DFT results

Within r2SCAN, F8PbZr [P-4] is found to have a formation energy from the elements of -2.99 eV per atom.

Within PBE, CuGeLaPt2 [P4/nmm] is found to have a magnetic moment per atom of 0.00 μB per atom.

Within HSE06, F6LiLuTl2 [Fm-3m] is found to have a magnetic moment per atom of 0.00 μB per atom.

Within r2SCAN+rVV10, I2OPb2 [C2/m] is found to have a magnetic moment per atom of 0.00 μB per atom.

Li5NI2 [Immm] was studied in r2SCAN+rVV10, where its density equals 3.14 g/cm^3, its signed distance to the hull of all other phases (positive above) equals -13 meV/atom and its E_coh equals 2.92 eV per atom.

Within r2SCAN+U+rVV10, Tl2Mn3Br8 [R-3m] is found to have a maximum atomic magnetic moment μ_max of 4.56 Bohr magnetons, a saturation magnetisation μ_0M_s of 0.00 T and a min(E_non-FM) − E_FM of -1 meV per magnetic atom.

SrPa2O6 [I4/mmm] was studied in r2SCAN, where its r2SCAN high-frequency relative permittivity equals 5.03.

Ac6I10Pt [P-1] was studied in r2SCAN+rVV10, where its formation energy from the elements equals -1.59 eV per atom.

LiMn2O8P2 [P1] was studied in r2SCAN, where its formation energy from the elements equals -2.35 eV per atom.

VRe3Ni2 [P-62m] was studied in r2SCAN, where its mean atomic volume equals 13.2 Å³ per atom.

Within r2SCAN, HLiMn2S2 [I-4m2] is found to have a magnetic moment per atom of 0.00 μB per atom.

Au6TeS2 [P42/nnm] was studied in HSEsol, where its mean atomic volume equals 27.0 Å³ per atom.

GaPaPt [F-43m] was studied in r2SCAN, where its mean atomic volume equals 22.6 Å³ per atom.

Within PBEsol, harmonic, magnesium cyanamide [Pnma] is found to have a softest optical mode frequency at q = 0 in GGA-PBEsol (negative if unstable) of 108 1/cm, a PBEsol wavenumber of the highest mode at q = 0 with no LO-TO correction of 2111 1/cm, a lowest cell-doubling zone-boundary phonon frequency from PBEsol (imaginary frequencies given as negative) of 61 1/cm, a largest imaginary phonon frequency from PBEsol (shown as negative, 0 if none) of 0 1/cm, an ω_max (PBEsol phonons) of 2212 1/cm and an average phonon wavenumber in GGA-PBEsol of 582 1/cm.

RbAlF3 [Fm-3m] was studied in r2SCAN, where its magnetic moment per atom equals 0.00 μB per atom.

Ca2MgP2 [Pnma] was studied in HSE06, where its theoretical band gap equals 2.07 eV.

LiS2Sb [Pnma] was studied in r2SCAN+D4, where its density equals 3.64 g/cm^3 and its signed distance to the hull of all other phases (positive above) equals -15 meV/atom.

Within r2SCAN+U, KNiO2 [C2/m] is found to have a mean atomic volume of 17.2 Å³ per atom.

GeSbAsTe [Pm] was studied in vdW-DF3-opt2, where its formation energy from the elements equals -0.03 eV per atom.

Within r2SCAN, Co2GaIr4W [P4/mmm] is found to have a mean atomic volume of 13.6 Å³ per atom.

InMg3NaS5 [C2/m] was studied in r2SCAN, where its formation energy from the elements equals -1.42 eV per atom.

As measured, HgSe (F-43m) has a volume of 28.15 Å³/atom (diffraction). Within r2SCAN, mercury selenide [I4/m] is found to have a mean atomic volume of 33.1 Å³ per atom.

Within PBE, B2CrSiTa4 [I4/mcm] (no spin) is found to have a theoretical band gap of 0.00 eV.

Within an optimally tuned hybrid (PBE-based, with a spin-orbit correction), ordered Rb1.5Li0.5BeF4 [P-3m1] is found to have a theoretical lowest direct band gap minus fundamental band gap from the optimally tuned hybrid of 0.15 eV.